formula	symmetry	system	functional	remark	result	measured
Al1 Ga1 O4 Zn1	Imma, no. 74	-	r2SCAN+rVV10	-	atomic volume 9.8 Å^3/atom	-
wurtzite-derived Mg<sub>2</sub>PN<sub>3</sub>	-	-	AFQMC on the volume (with the RPA's size correction)	-	B<sub>0</sub> (AFQMC) 159.5 GPa; equilibrium volume V<sub>0</sub> from auxiliary-field QMC 10.81 Å^3/atom; ΔV/V (AFQMC − DFT) 0.3 %	volume = 10.87 Å³/atom (diffraction)
Ir9In5B4	P-62m	-	r²SCAN	-	bulk modulus K 196 GPa	-
Bi4 Li1 Nb3 O14	C2/c, no. 15	-	r²SCAN	-	E<sub>f</sub> -2.20 eV atom⁻¹	-
silver hexafluorotantalate	P4<sub>2</sub>/mcm, no. 132	-	HSE	-	calculated E<sub>g</sub> 5.45 eV	-
Cs1 Se2 Tl1	C2/c, no. 15	-	r²SCAN	-	atomic volume 39.5 Å^3/atom	-
Cu1 In1 S1 Se1	I2<sub>1</sub>2<sub>1</sub>2<sub>1</sub>, no. 24	start: HSE06	GW (G0W0@HSE06)	-	calculated E<sub>g</sub> 0.95 eV	Cu1 In1 S1 Se1 (alloy, I-42d): band gap = 1.2 eV
double perovskite Sr<sub>2</sub>NdRuO<sub>6</sub>	-	-	r²SCAN	4f moments left out	largest atomic magnetic moment 1.62 μ_B; saturation magnetization 0.00 T; energy of the lowest non-ferromagnetic order relative to the ferromagnetic state -28 meV per magnetic atom	-
C3 Mo2 Zr2(201) surface	C2/m, no. 12	-	r²SCAN	-	E<sub>vac</sub> − E<sub>F</sub> 3.78 eV	-
Ag1 Cu1 Ge1 Te4 Zn1	I-4, no. 82	-	r²SCAN	-	atomic volume 28.9 Å^3/atom	-
Al1 Fe1 H6 K1	Imma, no. 74	-	r²SCAN	-	mass of H<sub>2</sub> liberated in step 1 per unit mass of starting material 2.76 %	-
Ir1 O1 Ti3	Cmcm, no. 63	-	r²SCAN	-	bulk modulus K 207 GPa	-